Compound & Symmetry & System & Functional & Remark & Volume [Å³ per atom] & expt. \\
\hline
InGaSe2 & P-6m2 & - & PBE+D3(BJ) & - & 26.9 & - \\
In3Sb & Pmm2 & - & DFT (r2SCAN) & - & 27.7 & - \\
SrCd$_2$Sb$_2$ & P$\bar{3}$m1, #164 & - & DFT (PBE) & - & 31.4 & volume 30.04 Å³/atom (diffraction) \\
Cu$_3$GaN & Pm$\bar{3}$m, #221 & - & DFT (r2SCAN) & - & 12.2 & - \\
Ti$_6$AlSiC$_4$ & P$\bar{6}$m2, #187 & - & MACE-MPA-0 (machine-learned potential) & - & 12.4 & - \\
Ba$_2$Sn$_2$Se$_3$Te$_3$ & Cm, #8 & - & MACE-MPA-0 (machine-learned potential) & doubtful: it relaxed to a cell whose proportions differ from the given one's by over 8% & 36.1 & - \\
Pt5PdGe2Si & Amm2 & +1.5% uniaxial strain along [010] & DFT (r2SCAN) & - & 15.1 & - \\
Lu3NiGa5 & P-62m & - & DFT (PBE) & - & 18.5 & - \\
WMoO$_6$ & P4mm, #99 & biaxially strained by +2% in the (001) plane & DFT (PBEsol) & - & 14.2 & - \\
Sb2S3 & R-3m & -0.5% biaxial strain in the (0001) plane & PBE+D3(BJ) & - & 23.5 & unstrained Sb2S3 (Pnma): volume 24.36 Å³/atom (diffraction) \\
fcc elemental cadmium & - & - & PBEsol+SOC & - & 21.0 & Cd (P63/mmc): volume 21.59 Å³/atom (diffraction) \\
rocksalt lanthanum monotelluride & Fm$\bar{3}$m, #225 & - & DFT (PBEsol) & - & 32.6 & volume 33.32 Å³/atom (diffraction) \\